Computed values

1T-TiTe2 (space group P-3m1) was studied in DFT-PBE, where its a-axis length equals 3.762 angstrom and its length of lattice vector c equals 7.001 angstrom. Experiment gives it a = 3.757 Å (CdI2 type).
Within r²SCANh, orthorhombic Ga2SnGeS6 (space group Fdd2, no. 43) is found to have an a-axis length of 7.207 angstrom, a b of 45.614 angstrom and a length of lattice vector c of 11.846 angstrom. In experiments on Ga2SnGeS6 (Fdd2), a = 7.229, b = 45.366, c = 11.607 Å (298 K, diffraction, on the paper's own axes).